DFT results

Crystal	Symmetry	System	Functional	Remark	Result	experimental value
wurtzite InN	P63mc	-0.75% uniaxial strain along [1-100]	DFT (LDA)	without LO-TO splitting	top zone-centre optical mode 584 cm-1	InN (F-43m): highest zone-centre phonon = 457 cm⁻¹ (film, Raman scattering)
HfZrO4	P-4m2	+0.8% uniaxial strain along [110]	DFT-PBE	-	E(ε) − E(0) 0.841 meV/atom; applied uniaxial stress (σ > 0 for tension) 3.235 GPa	-
trigonal In6P3As2Sb	P3m1, no. 156	-	MACE-MPA-0+D3(BJ) (machine-learned potential)	-	volume per atom 28.1 Å³ per atom	-
tetragonal cadmium tin oxide CdSnO2	P4mm, no. 99	-	MACE-MPA-0+D3(BJ) (machine-learned potential)	-	volume per atom 16.1 Å³ per atom	-